cubic YScAl4 intermetallic (#216) / DFT-HSE06 / computed band-gap energy: 0.0 eV
tetragonal chromium tungsten antimonide Cr3WSb8 (#89), -2.4% (110) biaxial strain / DFT-r2SCAN / computed band-gap energy: 0.0 eV
monoclinic Li3BrICl (#9), -1.5% (100) biaxial strain / GW (G₀W₀@r²SCAN) / computed band-gap energy: 7.0 eV
Cu2AlGaO4 (P-3m1), 1 + 1 superlattice / DFT-r2SCAN / computed band-gap energy: 1.7 eV; vs experiment: CuAl0.5Ga0.5O2 (alloy, R-3m): band gap 2.84 eV (optical absorption)
tetragonal ordered Sr0.5Ca0.5HfN2 (#99), +1.6% biaxial (001) strain at constant perpendicular cell length / DFT-HSE06 / computed band-gap energy: 2.6 eV
orthorhombic strontium peroxide (#71), using the CaO2 cell parameters / vdW-DF2 / computed band-gap energy: 1.8 eV
orthorhombic PdNiAuIn intermetallic (#47), -2% (001) biaxial strain / AM05 / computed band-gap energy: 0.0 eV
trigonal TiCuAl3 intermetallic (#156) / PBEsol+DMFT / computed band-gap energy: 0.0 eV
A15 Nb3Si, +1% strain applied along the [110] axis / DFT (LDA) / computed band-gap energy: 0.0 eV; vs experiment: unstrained Nb3Si (Pm-3n): band gap 0 eV (a metal, no gap)
tetragonal yttrium nickel indium silicide YNiInSi2 (#119) / LAK / computed band-gap energy: 0.0 eV
Hf2Cu3Ga (R-3m) / DFT-HSE06 / computed band-gap energy: 0.0 eV
orthorhombic Ga6AlAsSb6 (#44) / DFT-HSE06 / computed band-gap energy: 0.9 eV
Ti3Ir2NiGa2Al (Amm2) / HISS / computed band-gap energy: 0.0 eV
tetragonal AgInSn2 intermetallic (#123) / BLYP / computed band-gap energy: 0.0 eV
monoclinic ordered Bi2Te2Se0.5S0.5 (#10) / TASK / computed band-gap energy: 1.0 eV
monoclinic Rb4HCl2Br (#10), +1% strain applied along the [100] axis / rSCAN / computed band-gap energy: 3.8 eV
monoclinic ordered CsK0.5Rb0.5PtC2 (#8), -3% biaxial (010) strain at constant perpendicular cell length / SCAN0 / computed band-gap energy: 2.4 eV
triclinic RbCdYBr5Cl (#1) / DFT-PBEsol / computed band-gap energy: 3.4 eV
wurtzite cadmium(II) sulfide, -1.5% strain applied along the [1-100] axis / DFT-HSE06 / computed band-gap energy: 1.9 eV; vs experiment: unstrained CdS (hexagonal, P63mc): band gap 2.42 eV
HgZn3Se4 (P-43m), on the lattice of HgZn3S4 / DFT-r2SCAN / computed band-gap energy: 1.6 eV
rhombohedral Sr2AsBr (#166), +2.4% (0001) biaxial strain / PBE0 / computed band-gap energy: 2.7 eV
V8Au (I4/mmm), +1% biaxial strain in the (001) plane / DFT-r2SCAN / computed band-gap energy: 0.0 eV
orthorhombic Ge2Si (#44), -1.5% strain applied along the [001] axis / DFT-HSE06 / computed band-gap energy: 0.8 eV
CaFe2O4-type strontium indate, -1.2% strain applied along the [001] axis / MGGAC / computed band-gap energy: 3.0 eV; vs experiment: unstrained SrIn2O4 (tunnel structure, Pnma): band gap 3.6 eV
cubic IrRh3 intermetallic (#221) / BLYP / computed band-gap energy: 0.0 eV
monoclinic magnesium zinc cadmium sulfide Mg4ZnCdS6 (#12), external pressure of 10 GPa / DFT-HSE06 / computed band-gap energy: 2.8 eV
tetragonal ordered ZnSe0.25S0.5Te0.25 (#82), -2% (100) biaxial strain / DFT-HSE06 / computed band-gap energy: 2.6 eV
half-Heusler titanium cobalt antimonide, -0.75% (001) biaxial strain / DFT-PBEsol / computed band-gap energy: 1.1 eV
Ba2LaLuPd4P4 (C2/m) / HISS / computed band-gap energy: 0.0 eV
tetragonal ordered Cd0.8Zn0.2S (#119) / TASK / computed band-gap energy: 2.7 eV
orthorhombic CuSi2P3 (#44), external pressure of 6 GPa / PBE0 / computed band-gap energy: 0.9 eV
monoclinic TiSnSe2Te2 (#12), using the HfSnSe2Te2 cell parameters / DFT-PBEsol / computed band-gap energy: 0.0 eV